First-principles data

In the lab, unstrained CdTe (F-43m) shows a volume of 34.01 Å³/atom (diffraction). Calculations on rocksalt CdTe (space group #225) (-1.5% biaxial strain in the (110) plane) with MACE-MPA-0 (machine-learned potential) yield a mean atomic volume of 28.5 Å³ per atom.